- trigonal In2AlP3 (P-3m1): PET-OMAD-S (machine-learned potential) ΔEf -0.12 eV per atom
- rutile SnO2 (P42/mnm), -2% biaxial strain in the (001) plane: DFT (r2SCAN) mean atomic volume 11.8 Å³/atom; vs observed: unstrained SnO2 (P42/mnm): volume 11.92 Å³/atom (diffraction)